{"compound": "C38H52N2S2", "space_group": "P-1", "method": "r²SCAN+D4", "computed bandgap energy [eV]": 2.03}
{"compound": "K8AgAuBr6", "space_group": "Immm", "method": "DFT (PBEsol)", "formation energy from the elements [eV atom⁻¹]": -1.36}
{"compound": "Fe5BGe2", "space_group": "I4/mcm", "system": "+3% biaxial strain in the (100) plane, other dimensions held", "method": "DFT (r2SCAN)", "density of states within about 0.4 eV of the Fermi energy [states/eV per atom]": 0.619, "spin polarization P close to the Fermi level [%]": -45.04, "maximum spin magnetic moment on a single atom [Bohr magnetons]": 2.657, "elastic strain energy [meV atom⁻¹]": 17.56, "mean in-plane stress σ∥ (positive = tensile) [GPa]": 7.978}
{"compound": "Co2Al3", "space_group": "P-3m1", "system": "+2% biaxial strain in the (11-20) plane, other dimensions held", "method": "MACE-MPA-0 (machine-learned potential)", "elastic strain energy [meV atom⁻¹]": 10.73, "mean in-plane stress σ∥ (positive = tensile) [GPa]": 5.963}
{"compound": "cubic double perovskite Ba2YNbO6", "system": "+0.5% uniaxial strain along [111]", "method": "HSE06@PBE", "computed bandgap energy [eV]": 4.89, "lab value": "unstrained Ba2YNbO6 (Fm-3m): band gap = 3.8 eV (powder, diffuse reflectance)"}
{"compound": "HfNbTaTiC4", "space_group": "P-1", "system": "-2.4% biaxial strain in the (100) plane", "method": "DFT-LDA", "computed bandgap energy [eV]": 0.00}
{"compound": "FeAlO4", "space_group": "P21/c", "system": "on the lattice of RuAlO4", "method": "PBEsol+DMFT", "largest screened d-shell local moment in the paramagnetic phase [Bohr magnetons]": 2.958, "largest instantaneous d-electron local moment [Bohr magnetons]": 3.212}
{"compound": "Ta2PdNiSi4", "space_group": "Pm", "method": "PET-OMat-S (machine-learned potential)", "compression modulus [GPa]": 165}
{"compound": "BaLaFeBiO6", "space_group": "Cm", "method": "BLYP", "computed bandgap energy [eV]": 0.00}
{"compound": "Au2CuAs", "space_group": "P4/mmm", "method": "MS0", "formation energy from the elements [eV atom⁻¹]": 0.06}
{"compound": "CaSiF6", "space_group": "R-3", "system": "+2% uniaxial strain along [0001], other dimensions held", "method": "hybrid DFT (HSE06)", "computed smallest direct gap [eV]": 9.677, "median optical transition energy E_med [eV]": 19.97}
{"compound": "GeI3", "space_group": "R-3", "method": "DFT-LDA", "electron effective mass m* [m_e]": 0.71}
{"compound": "In4SbAs3Sn4S4", "space_group": "R3m", "method": "DFT (PBEsol)", "computed bandgap energy [eV]": 0.00}
{"compound": "La5AuS8", "space_group": "I-4", "method": "DFT (r2SCAN)", "formation energy from the elements [eV atom⁻¹]": -2.18}
{"compound": "CrTi2ZrN4", "space_group": "R3m", "method": "DFT (PBEsol)", "mean atomic volume [A^3/atom]": 9.7}
{"compound": "Y2C3N6", "space_group": "R-3c", "method": "hybrid DFT (HSE06)", "mean atomic volume [A^3/atom]": 16.2}
{"compound": "rocksalt BaS", "system": "+2.4% biaxial strain in the (111) plane, other dimensions held", "method": "DFT-LDA", "elastic strain energy [meV atom⁻¹]": 11.09, "mean in-plane stress σ∥ (positive = tensile) [GPa]": 2.478}
{"compound": "AgCuZnSiSe4", "space_group": "I-4", "method": "PET-OMAD-S (machine-learned potential)", "formation energy from the elements [eV atom⁻¹]": -0.35}
{"compound": "WS2", "space_group": "P-6m2", "system": "+1.5% biaxial strain in the (0001) plane", "method": "rev-vdW-DF2", "computed bandgap energy [eV]": 0.99, "lab value": "WS2 (P-6m2): optical gap = 1.97 eV (film, 1 layer, optical absorption edge)"}
{"compound": "Zr3TaMo8", "space_group": "R3m", "method": "DFT (PBEsol)", "mean atomic volume [A^3/atom]": 17.5}
{"compound": "Cs2Hg2Br2I3Cl", "space_group": "Pm", "method": "SOGGA", "computed smallest direct gap [eV]": 2.189}
{"compound": "CF4 phase II", "system": "at 8 GPa", "method": "rVV10", "electron effective mass m* [m_e]": 0.66}
{"compound": "TiSnTaS6", "space_group": "R3", "system": "+0.8% biaxial strain in the (0001) plane", "method": "optB88-vdW", "density of states within about 0.2 eV of the Fermi energy [states/eV per atom]": 0.209}
{"compound": "Ge4SeTe3", "space_group": "Cm", "method": "DFT (r2SCAN)", "formation energy from the elements [eV atom⁻¹]": -0.06}